Computed values

| Compound | Space group | System | Functional | Remark | Result | experimental value |
|---|---|---|---|---|---|---|
| Fe3Si (iron silicide) | #221 | - | CHGNet 0.3.0 (machine-learned potential) | - | G_VRH 33.41 GPa; Young's modulus (Voigt–Reuss–Hill average) 85.43 GPa; elastic stiffness c11 74.43 GPa; elastic stiffness c12 59.15 GPa; elastic stiffness c44 78.51 GPa; Hill-averaged Poisson ratio 0.278 | Fe3Si (Fm-3m): shear modulus = 88 GPa (experimental value quoted from Rausch and Kayser), Young's modulus = 200 GPa (polycrystal, 293 K, flexural resonance) |
| PbSnS2 (lead tin sulfide) | #11 | - | rev-vdW-DF2 | doubtful | ⟨dNN⟩ 2.711 Å | - |
| NaLaZr2O6 (sodium lanthanum zirconium oxide) | #38 | - | GGA-PBE | doubtful: it includes the strain energy of another functional's geometry | ΔEf -3.21 eV/atom | - |
| Mn-Ni compound MnNi | #166 | lattice fixed to that of MoNi | GGA-PBE | - | net magnetic moment μ 2.01 μB/atom | - |
| ordered ZnS0.8Se0.2 | #119 | - | r²SCAN | - | volume per atom 20.2 Å^3/atom | - |
| orthorhombic V2O5 | #59 | P = 1 GPa | r²SCAN+D3(BJ)-ATM | - | low-frequency dielectric constant 18.2 | V2O5 (Pmmn) at ambient pressure: static permittivity = 14 |
| LiInHf2O6 | R3 | - | GGA-PBEsol | - | unit-cell parameter a 5.376 Å; c-axis length 14.44 Å; D_calc 7.923 g cm⁻³; ⟨dNN⟩ 2.042 Å; shortest O–neighbor distance in the first coordination shell 2.019 Å; distance from oxygen to the furthest atom in its first coordination sphere 2.243 Å | - |
| Be2RuPt | P4/mmm | +2.4% shear strain between [100] and [001] | r²SCAN+rVV10 | - | calculated band-gap energy 0.00 eV | - |
| Ti2V2CN | I-4m2 | - | LDA | - | ΔEf -1.04 eV/atom | - |
| TaWTe4 (tantalum tungsten telluride) | - | 2D form, ε_biax = +1% in plane | revPBE | - | density of states within about 0.2 eV of the Fermi energy 0.630 states/eV per atom | - |
| TaWS3Se | - | sheet, +1% uniaxial strain in its plane, at right angles to a shortest lattice vector | GGA-PBEsol | - | transverse in-plane strain ε_trans -0.244 % | - |
| SnGeBi2Te5 | #160 | -1.5% (0001) biaxial strain | rev-vdW-DF2 | - | energy relative to the unstrained structure 3.278 meV/atom; average in-plane stress (tensile positive) -1.043 GPa | - |
| LiSbHf2O6 | I-42m | at 2 GPa | GGA-PBEsol | - | hole effective mass mh* harmonically averaged over directions 1.300 m₀ | - |
| Co2Ni3Si10 (cobalt nickel silicide) | #166 | +0.8% (0001) biaxial strain | GGA-PBEsol | - | relative change in the (0001) interplanar spacing -0.527 % | - |
| VMn2As12 (vanadium manganese arsenide) | #15 | - | GGA-PBE | - | net magnetic moment μ 0.08 μB/atom | - |
| BaPbTi2O6 (barium lead titanium oxide) | #25 | +2% [001] uniaxial strain | GGA-PBEsol | - | volume per atom 12.8 Å^3/atom | - |
| BiSbTe3 | - | 2D form, ε_biax = -3% in plane | HSE06@PBE | doubtful | CBM depth below vacuum 3.47 eV | - |
| 4H-SiC | - | -2.4% (0001) biaxial strain | GGA-PBEsol | - | volume per atom 9.9 Å^3/atom | unstrained SiC (24-layer polytype, R3m): volume = 10.37 Å³/atom (diffraction) |
| YAlN2 (yttrium aluminum nitride) | #166 | - | GGA-PBEsol | - | elastic stiffness c13 97.39 GPa; elastic stiffness c33 419.3 GPa; elastic stiffness c44 107.8 GPa; Hill-averaged Poisson ratio 0.282; polycrystalline longitudinal sound velocity 7.934 km s⁻¹; shear sound speed (polycrystalline) 4.372 km s⁻¹ | - |
| epsilon-Fe | - | [1-100]–[11-20] shear strain: +2.25% | LDA | - | ⟨dNN⟩ 2.352 Å; shortest Fe–neighbor distance in the first coordination shell 2.352 Å; distance from iron to the furthest atom in its first coordination sphere 2.430 Å | - |
| ordered W0.5Mo0.5Al5 | #149 | - | PET-OMAD-S (machine-learned potential) | - | K0 133 GPa | - |
| La2LuAlO6 (lanthanum lutetium aluminum oxide) | #148 | -0.75% (0001) biaxial strain | GGA-PBE | - | volume per atom 12.8 Å^3/atom | - |
| YBe2N2Cl | #187 | - | GGA-PBEsol | - | effective mass of electrons 1.04 m₀ | - |
| cubic perovskite CsGeBr3 | - | P = 0.5 GPa | GGA-PBE | - | hole effective mass mh* harmonically averaged over directions 0.068 m₀ | - |